| Crystal | Space group | System | Method | Remark | Result | measured |
|---|---|---|---|---|---|---|
| SnHfO₄ | R-3m, no. 166 | at p = 5 GPa | PET-MAD-S 1.6 (machine-learned potential) | - | V/N 10.6 Å^3/atom | - |
| CoPS3 | C2/m | - | LDA | - | density of states within about 0.2 eV of the Fermi energy 0.410 states/eV per atom | - |
| SnCdO₃ | R3c, no. 161 | - | SevenNet-0 (machine-learned potential) | - | Hill shear modulus 62.90 GPa; E_Hill 165.3 GPa; energy per atom referenced to the R-3 structure 27.02 meV atom⁻¹; VRH Poisson's ratio 0.314; polycrystalline P-wave velocity 5.708 km s⁻¹; transverse sound velocity vt of the polycrystalline aggregate 2.973 km s⁻¹ | SnCdO3 (perovskite structure, Pnma): longitudinal speed of sound 6.33 km/s (polycrystal), transverse speed of sound 3.38 km/s (polycrystal) |
| CsI | Fm-3m | +3% biaxial strain in the (001) plane | GW (G₀W₀@PBE) | - | calculated Eg (direct) 5.838 eV | unstrained CsI (Pm-3m): band gap 6.37 eV |
| CuMn₃N | P-4m2, no. 115 | - | optB86b-vdW | - | magnetization M 0.00 Bohr magnetons per atom | - |
| ordered Si₀.₅Ge₀.₅ | Imm2, no. 44 | (100) in-plane biaxial strain of -2.25% | PBE | - | V/N 21.3 Å^3/atom | - |
| InZn₂LiTe₄ | I-42m, no. 121 | at p = 0.5 GPa | LDA | - | me* 0.12 m_e | - |
| TaK₃O₈ | I-42m, no. 121 | - | r²SCAN | doubtful | orientationally averaged effective hole mass (harmonic average) 3.913 m_e | - |
| ordered In₀.₅Al₀.₅N | P3m1, no. 156 | - | revPBE | - | calculated energy band gap 1.13 eV | In0.5Al0.5N (alloy, wurtzite, P63mc): optical gap 2.56 eV (film, sputtered on sapphire, degenerate n-type 10^20-10^21 cm-3, Burstein-Moss shifted) |
| rock salt MgSe | Fm-3m, no. 225 | - | PBEsol | - | orientationally averaged effective hole mass (harmonic average) 0.344 m_e | - |
| SnO | Cmce | started as Cmc21 | r²SCAN | doubtful: it includes the strain energy of another functional's geometry | energy per atom referenced to the Cmce structure 0.010 meV atom⁻¹ | - |
| LiAg2Tl | I4/mmm | - | PBE | - | mass per unit volume 9.239 g/cm3; average nearest-neighbor distance ⟨dNN⟩ 2.997 Å; unit-cell parameter a 4.274 Å; unit-cell parameter c 8.402 Å; mean bond length between the Ag site and its 12 nearest neighbours 3.005 Å | - |
| MoTiTe₄ | P-6m2, no. 187 | +2.25% [1-100]/[11-20] shear strain | rev-vdW-DF2 | - | average nearest-neighbor distance ⟨dNN⟩ 2.751 Å; min. Mo–1NN distance 2.739 Å; distance from molybdenum to the furthest atom in its first coordination sphere 2.755 Å | - |
| In₂Si₂O₇ | C2/m, no. 12 | - | PET-OMat-S+D3(BJ) (machine-learned potential) | - | minimum optical phonon frequency ω_min at the Γ point (imaginary modes negative) 103.3 cm⁻¹ | - |
| Sc₂LaSbO₆ | R32, no. 155 | - | PBE | - | ΔHf -2.85 eV atom⁻¹ | - |
| Pt3PdSi4 | Pm | - | LDA | - | ΔHf -0.71 eV atom⁻¹ | - |
| TaFeLaKO₆ | F-43m, no. 216 | - | PBEsol | - | density of states within about 0.2 eV of the Fermi energy 0.177 states/eV per atom; spin polarisation near the Fermi level 7.12 %; largest local magnetic moment (spin contribution) 3.694 Bohr magnetons | - |
| TiPdSi2 | Pmc21 | +1% biaxial strain in the (100) plane | LDA (VWN) | - | density of states within about 0.2 eV of the Fermi energy 0.430 states/eV per atom | - |
| Mn3Co3Ga2N2 | Pmmm | - | PBE | - | density of states within about 0.2 eV of the Fermi energy 0.858 states/eV per atom; spin polarisation near the Fermi level -1.19 %; largest local magnetic moment (spin contribution) 1.240 Bohr magnetons | - |
| Pt₃CoSi₈ | R-3m, no. 166 | - | SCAN | - | ΔHf -0.57 eV atom⁻¹ | - |
| GaIn₂Se₃ | - | 2D form | PBEsol | - | electron affinity χ 4.23 eV | - |
| Co₄IrMg₇ | Cm, no. 8 | - | PBE | - | largest local magnetic moment (spin contribution) 1.400 Bohr magnetons | - |
| LiF | Fm-3m | at 10 GPa | PET-OMat-S (machine-learned potential) | - | V/N 7.4 Å^3/atom | LiF (Fm-3m) at ambient pressure: volume 8.17 Å³/atom (diffraction) |
| ZrSiO₄ | P2₁/c, no. 14 | - | r²SCAN | - | mean bond length between the Zr site and its 6 nearest neighbours 2.092 Å | - |
| trigonal Te | P3₁21, no. 152 | - | PBE+D3(BJ) | without LO-TO splitting | highest phonon wavenumber at q = 0 (without LO–TO splitting) 126 cm⁻¹ | highest zone-centre phonon 141 cm⁻¹ (Raman at room temperature) |
| ordered Mg₀.₅Zn₀.₅Br₂ | P2/m, no. 10 | same cell size and shape as MgZnCl₄ | PBE+D3(BJ) | - | average nearest-neighbor distance ⟨dNN⟩ 2.564 Å; mean bond length between the Br site and its 3 nearest neighbours 2.569 Å | - |
| zinc blende ZnS | F-43m, no. 216 | - | MACE-MPA-0 (machine-learned potential) | - | Hill shear modulus 31.00 GPa; E_Hill 81.16 GPa; energy per atom referenced to the R3m structure -4.00 meV atom⁻¹ | shear modulus 30.9 GPa (isotropic average of measured elastic constants), Young's modulus 74 GPa (polycrystal, CVD, treated at high temperature and pressure) |
| Ni₂SiAl | P4/mmm, no. 123 | same cell size and shape as Ni₂GaAl | r²SCAN | - | magnetization M 0.00 Bohr magnetons per atom | - |
| In₂O₃ | Pbcn, no. 60 | - | PBE | - | calculated energy band gap 0.74 eV | In2O3 (Ia-3): band gap 2.8 eV (indirect) |
| Rb2ScAgBr6 | I4/mmm | - | PBE | - | V/N 33.7 Å^3/atom | - |
| H12CrN4Cl2I | C2/m | - | LAK | doubtful: it includes the strain energy of another functional's geometry | ΔHf -0.71 eV atom⁻¹ | - |
| Mo₂WNbSe₈ | P-6m2, no. 187 | under uniaxial strain of +1.5% in the [1-100] direction | r2SCAN+rVV10 | - | V/N 21.3 Å^3/atom | - |